Experimentally, unstrained RbGeI3 (Pm-3m) has a volume of 43.07 Å³/atom (diffraction).
Q: What does PET-MAD-S 1.6 (machine-learned potential) give for rhombohedral RbGeI3 (R3m, rhombohedral) (+3% biaxial strain in the (10-10) plane)?
A: The cell volume per atom is 46 A^3/atom.

Q: What does r2SCAN give for Hf2SnGeO8 (Cmmm, orthorhombic) (-1.5% biaxial strain in the (010) plane)?
A: The cell volume per atom is 11 A^3/atom.